First-principles data

compound  symmetry  system  measured  method  remark  result
Sc4Zr  I4/m, tetragonal  -  -  DFT (PBEsol)  -  elastic constant C33 88.45 GPa; elastic constant C44 43.02 GPa; intraband plasma frequency ωp (isotropic average) 2.868 eV; in-plane Drude plasma frequency 2.890 eV; Drude plasma frequency for light polarized along c 2.824 eV; direction-averaged ρλ 14.81 10⁻¹⁶ Ω m²
cubic CTi  -  +0.5% uniaxial strain along [110]  unstrained CTi (Fm-3m): volume = 10.13 Å³/atom (diffraction)  PET-OMat-S (machine-learned potential)  -  cell volume per atom 10.2 Å³/atom
Al2Y  P6/mmm, hexagonal  -2% biaxial strain in the (0001) plane  unstrained Al2Y (Fd-3m): density = 3.933 g/cm³ (X-ray density)  DFT (r2SCAN)  -  unit-cell parameter a 4.424 Å; c-axis length 3.651 Å; ρ 3.833 g/cm³; average nearest-neighbor distance 2.749 Å; minimum first-shell distance around Y 3.140 Å; distance from yttrium to the furthest atom in its first coordination sphere 3.651 Å
ordered AlP0.5Sb0.5  R3m, rhombohedral  +2.25% uniaxial strain along [0001]  -  hybrid DFT (HSE06)  -  unit-cell parameter a 4.091 Å; c-axis length 41.40 Å; ρ 3.432 g/cm³; average nearest-neighbor distance 2.483 Å; minimum first-shell distance around Al 2.400 Å; distance from aluminum to the furthest atom in its first coordination sphere 2.695 Å
In3GaTeSe3  Pm  -  -  hybrid DFT (HSE06)  -  theoretical energy band gap 1.51 eV
Pd2Ti  I4/mmm, tetragonal  -1% uniaxial strain along [001]  -  MEAM (force field)  without LO-TO splitting  top zone-centre optical mode 278 cm^-1
HfPdSi  Pnma  -  -  HSE12  -  theoretical energy band gap 0.00 eV
CoPtSi4  R-3m  -  -  hybrid DFT (HSE06)  -  lowest q = 0 optical phonon frequency ν_opt (minus sign if imaginary) 88.76 cm^-1
Nb3Se  Pm-3n, cubic  -  -  PET-OMat-S (machine-learned potential)  without LO-TO splitting  top zone-centre optical mode 273 cm^-1
NiSi4Ti  C2/m, monoclinic  -  -  AM05  -  DOS near EF (about ±0.4 eV) 0.360 states/eV per atom
BiI6InRb2  R3, rhombohedral  at 3 GPa  -  hybrid DFT (HSE06)  without LO-TO splitting  top zone-centre optical mode 131 cm^-1
CsNaZn2P2  P-3m1  -  -  DFT (r2SCAN)  -  cell volume per atom 23.9 Å³/atom